Calculated properties

We ran r2SCAN on NbNi₂Be₃ (space group R3m) and found that its volume is 10.3 Å³ per atom.
We ran r2SCAN+rVV10 on TlAuTe₂ (space group Cmcm) (no spin) and found that its volume is 31.1 Å³ per atom.
We ran r2SCAN on CuAuSn (space group I4/mmm) and found that its calculated band gap is 0.00 eV.
When ZrSeS₂ (space group Pm) is calculated with r2SCAN+rVV10, the density is 4.46 g/cm³, the energy above competing phases is 3 meV/atom and the cohesive energy is 5.09 eV/atom.
When chlorine oxytrifluoride (space group P2₁2₁2₁) is calculated with r2SCAN+rVV10, the energy of formation is -0.59 eV per atom.
We ran r2SCAN+rVV10 on HgAu₂S₂ (space group C2/c) and found that its volume is 24.0 Å³ per atom.
We ran PBE on LiTa₂WB₆ (space group P1̄) and found that its energy of formation is -0.53 eV per atom.
When K₂PdTeO₅ (space group P2₁/m) is calculated with r2SCAN, the calculated least direct gap is 2.33 eV.
When Ni2F7 (space group Imma) is calculated with r2SCAN+U, the energy of formation is -1.58 eV per atom.
When NbBe₂H₉ (space group P1) is calculated with PBE0, the calculated least direct gap is 5.03 eV and the density is 2.03 g/cm³.
We ran r2SCAN+D3 on MgVO₂(OH)₂ (space group P2₁2₁2) and found that its density is 3.66 g/cm³ and its energy above competing phases is 16 meV/atom.
When NbMnC2 (space group P-6m2) is calculated with PBE, the density is 7.29 g/cm³, the energy above competing phases is 394 meV/atom, the cohesive energy is 6.57 eV/atom and the states at Fermi level is 0.47 per eV per atom.
We ran r2SCAN on Cs₂MnBr₅ (space group P4/mmm) and found that its energy of formation is -1.56 eV per atom.
We ran r2SCAN on KSi (space group I-43m) and found that its volume is 55.2 Å³ per atom. Experimentally, KSi (P-43n) has a volume of 31.40 Å³/atom (293 K, diffraction).
When BaHgPb (space group P3m1) is calculated with r2SCAN, the bulk modulus is 30 GPa.
We ran HSE06 on LiThFeH₅ (space group C222₁) and found that its calculated least direct gap is 1.21 eV.